First-principles data

orthorhombic Ta2NiIrPt2Zn2 (C222), -0.8% biaxial strain parallel to (001); r2SCAN+rVV10; density of electronic states g(E) within roughly 0.2 eV on either side of the Fermi level 0.579 states/eV per atom; elastic strain energy 2.410 meV atom⁻¹; half-trace of the in-plane stress tensor (compression negative) -3.438 GPa
tetragonal Mn2CoAl3 (P4/mmm); DFT-r2SCAN; net spin moment 0.87 Bohr magnetons per atom
2H-MoTe2, uniaxially strained by -0.5% along [1-100]; r2SCAN+rVV10; average volume per atom 25.6 Å3/atom; vs experiment: unstrained MoTe2 (P63/mmc): volume 24.96 Å³/atom (diffraction)
orthorhombic VAu (Cmmm); RPA@r2SCAN; ΔE_f 0.03 eV/atom